Calculated properties

Crystal & Space group & System & Theory & Remark & Result & observed \\
\hline
Ni3Sn2Bi2 & Cm & at 9 GPa & PBEsol & - & lattice constant a 12.10 Å; b-axis lattice constant 4.021 Å; c-axis length 5.247 Å; calculated density 11.22 g/cc; nearest-neighbor distance averaged over all atoms 2.560 Å; shortest center-to-vertex distance in the Bi coordination polyhedron 2.573 Å & - \\
ordered CdSe0.2Te0.8 & No. 160 & - & PBEsol & - & calculated lowest direct band-gap energy E_dir 0.344 eV & CdSe0.2Te0.8 (alloy, F-43m): band gap = 1.43 eV (photoluminescence) \\
Ge2SiC & P3m1 & at 0.5 GPa & GFN1-xTB (tight binding) & - & atomic volume 17.9 Å^3/atom & - \\
InAgO & Cmme & - & MACE-MPA-0 (machine-learned potential) & - & formation energy per atom -0.38 eV/atom & - \\
Mn3Fe3Sn2N2 & P-4m2 & +1.6% biaxial strain in the (100) plane & PBE & - & c-axis length 7.969 Å; calculated density 8.121 g/cc; nearest-neighbor distance averaged over all atoms 2.120 Å; shortest center-to-vertex distance in the Fe coordination polyhedron 1.931 Å; longest Fe–neighbour distance in the first coordination sphere 1.986 Å; strain along the (100) plane normal -1.219 % & - \\
Cu7InO4 & No. 12 & +1% strain along the [001] axis, no transverse cell relaxation & PBE & - & average electron effective mass 0.22 m₀ & - \\
W2GeSi3 & Amm2 & -0.75% biaxial strain in the (001) plane & PBEsol & - & elastic strain energy 2.562 meV/atom; average in-plane stress (tensile positive) -3.904 GPa & - \\
Tm2Co15Al2 & R-3m & - & PBE & - & formation energy per atom -0.18 eV/atom & - \\
ScAg3C & Pm-3m & - & revPBE+SOC & - & density of states within about 0.2 eV of the Fermi energy 0.808 states/eV per atom & - \\
NbV2TiO8 & No. 65 & uniaxial [100] strain of -1.5% & PBE & - & atomic volume 10.6 Å^3/atom & - \\
VTa2Ti3N6 & No. 38 & - & PBE & - & calculated E_gap 0.00 eV & - \\
In2O3 & Pbcn & +0.5% biaxial strain in the (001) plane & r2SCAN & doubtful & hole eff. mass (directional harmonic avg.) 2.124 m₀ & - \\
Y2GeSiO7 & No. 8 & - & rSCAN & doubtful & hole eff. mass (directional harmonic avg.) 2.868 m₀ & - \\
FeMnCaAs2 & No. 119 & - & PBE & - & density of states within about 0.2 eV of the Fermi energy 0.646 states/eV per atom; spin polarization near the Fermi level -41.08 %; largest atomic spin magnetic moment 2.089 μ_B & - \\
RuCu2 & I4/mmm & - & PBE & - & calculated density 9.932 g/cc; nearest-neighbor distance averaged over all atoms 2.560 Å; lattice constant a 2.560 Å; c-axis length 11.64 Å; average Ru-site bond length (12 nearest neighbors) 2.642 Å & - \\
FeGa & Pm-3m & - & LDA & - & calculated E_gap 0.00 eV & - \\
HgMg3Se2Te2 & No. 47 & - & PET-OMat-S (machine-learned potential) & - & min. optical phonon freq. at Γ (imag. as negative) -35.39 cm⁻¹ & - \\
CdHgSTe & No. 160 & - & Stillinger-Weber (force field) & - & shear modulus (VRH average) 21.06 GPa; E_VRH 55.10 GPa; elastic modulus C11 71.48 GPa; elastic modulus C12 30.67 GPa; elastic modulus C13 34.74 GPa; elastic modulus C33 91.50 GPa & - \\
ordered Si0.5Ge0.5 & No. 51 & under an applied pressure of 6 GPa & PBE & - & calculated E_gap 0.27 eV & Si0.5Ge0.5 (alloy, amorphous): optical gap = 1.45 eV (film, hydrogenated a-Si,Ge:H, about 50 at.% Ge, glow discharge, Tauc plot) \\
YTaB4 & Pmmm & - & r2SCAN & - & density of states within about 0.2 eV of the Fermi energy 0.115 states/eV per atom & - \\
cubic HfSnO3 & - & - & PBEsol & - & calculated lowest direct band-gap energy E_dir 1.705 eV & - \\
cesium strontium bromide & No. 62 & uniaxial [010] strain of -2.25% & PBEsol & - & lattice constant a 8.418 Å; b-axis lattice constant 11.39 Å; c-axis length 8.185 Å; calculated density 3.895 g/cc; nearest-neighbor distance averaged over all atoms 3.099 Å; shortest center-to-vertex distance in the Br coordination polyhedron 2.958 Å & - \\
ordered In0.5Sc0.5N & No. 156 & - & PBE & - & atomic volume 15.3 Å^3/atom & - \\
6H-carborundum & No. 186 & initial structure: P63mc & PBE+D3 & - & formation energy per atom -0.27 eV/atom & formation enthalpy = -74.5 kJ/mol (6-layer polytype, at 298 K, by electromotive force measurements) \\
SnGe2O6 & No. 21 & under an applied pressure of 8 GPa & PBE & - & atomic volume 13.0 Å^3/atom & - \\
Ge6SSe2Te3 & No. 12 & under an applied pressure of 6 GPa & PBE & - & atomic volume 22.3 Å^3/atom & - \\
Na2MgCd & P63/mmc & - & PET-MAD-S 1.6 (machine-learned potential) & - & formation energy per atom 0.01 eV/atom & - \\
As4MnOs2O14 & P-1 & - & PBE+U & - & atomic volume 13.3 Å^3/atom & - \\
ordered AlAs0.25Sb0.75 & No. 160 & +3% biaxial strain parallel to (0001) & PBEsol & - & min. optical phonon freq. at Γ (imag. as negative) 42.84 cm⁻¹ & - \\
Sn7C & No. 215 & - & PET-MAD-S 1.6 (machine-learned potential) & - & atomic volume 29.5 Å^3/atom & - \\
ordered Hf0.25Ti0.75Si & No. 6 & shear strain of +1.5% between the [100] and [010] directions & MACE-MPA-0 (machine-learned potential) & - & elastic strain energy 1.534 meV/atom; shear stress 2.131 GPa & - \\
BaAgAs & P63/mmc & +1.5% uniaxial strain along [0001] & HSE06 & - & calculated lowest direct band-gap energy E_dir 0.539 eV & - \\